Calculated properties

DFT (PBEsol) run on C14 ZrMn2 finished: enthalpy of formation = -0.23 eV atom⁻¹; vs measured: formation enthalpy = -66.6 kJ/mol (high-temperature drop calorimetry)
HSE06 hybrid DFT run on Pd2TeSe2S, sheet (remark: doubtful: it includes the strain energy of another functional's geometry) finished: mixing energy relative to isostructural Pd2TeSe3 and Pd2TeS3 sheets = 10.15 meV per atom
PBE+D3(BJ) run on TiSnS4 in No. 10 finished: enthalpy of formation = -0.89 eV atom⁻¹
SevenNet-l3i5+D3(BJ) (machine-learned potential) run on Bi2O2Se in I4/mmm, (100) surface, 3.9 Å film finished: surface energy per unit area = 0.63 J/m2